Crystal & Space group & System & experimental value & Method & Remark & Result \\
\hline
Ce3ZrO8 & C2/m & at 20 GPa & - & PBEsol & - & cell volume per atom 12 Å^3/atom \\
zeta-Mn₂N & Pbcn & -1.2% uniaxial strain along [001] & - & PET-OMat-S (machine-learned potential) & - & cell volume per atom 10 Å^3/atom \\
hexagonal NbSiC₂ & P6₃mc & - & - & PBE & - & density ρ 4.847 g/cc; nearest-neighbor distance averaged over all atoms 1.967 angstrom; a-axis length 3.207 angstrom; unit-cell edge length c 11.15 angstrom; average Nb-site bond length (4 nearest neighbors) 2.089 angstrom \\
hexagonal NiCuAl₂ & P6̄m2 & on the lattice of AgCuAl2 & - & PBE & doubtful & ⟨vF⟩ 5.647 10⁵ m/s \\
scheelite-type NaO4I & I41/a & -3% biaxial strain in the (001) plane & - & optB88-vdW & - & electron band mass 0.49 m_e \\
AgHgAsS3 & Cc & +0.5% biaxial strain in the (001) plane & unstrained AgHgAsS3 (Cc): volume = 21.86 Å³/atom (diffraction) & PET-OMat-S (machine-learned potential) & - & cell volume per atom 24 Å^3/atom \\
orthorhombic Hf₂ZrV & Imm2 & -0.5% biaxial strain in the (001) plane & - & PBEsol & - & net magnetic moment μ 0.4 Bohr magnetons per atom \\
monoclinic Sn₃S₄Se₂ & Cm & -0.75% biaxial strain in the (001) plane & - & LDA & - & hole effective mass mh* harmonically averaged over directions 1.188 m_e \\
orthorhombic Ba₄CaZr₅O₁₅ & Cmmm & +1% uniaxial strain along [001] & - & rigid-ion Morse (force field) & - & cell volume per atom 15 Å^3/atom \\
orthorhombic GaSbTe₃ & Immm & at 4 GPa & - & PBE & doubtful & mean density of states in a window of roughly ±0.2 eV centred on EF 0.344 states/eV per atom \\
ordered VS₀.₅Se₁.₅ & - & two-dimensional (2D) nanosheet, on the lattice of W2SSe3 & - & PW91 & - & maximum site-projected spin moment 0.751 Bohr magnetons \\
trigonal CoNi₂Cu & P3m1 & - & - & EAM (force field) & - & cell volume per atom 11 Å^3/atom \\
monoclinic Th₃B₂C₃ & P2/m & - & - & PBEsol & - & mean density of states in a window of roughly ±0.2 eV centred on EF 0.373 states/eV per atom \\
orthorhombic ordered MoS₀.₅Se₁.₅ & Imm2 & -1% biaxial strain in the (010) plane & - & r2SCAN+D3(BJ) & - & calculated direct band gap 1.239 eV \\
tetragonal KLaIrO₄ & I4mm & - & - & SevenNet-l3i5 (machine-learned potential) & - & bulk modulus 122 GPa \\
tetragonal AuSb₃ & P4/mmm & on the lattice of AuBi3 & - & optB88-vdW & doubtful & mean density of states in a window of roughly ±0.2 eV centred on EF 0.525 states/eV per atom; ⟨vF⟩ 9.629 10⁵ m/s \\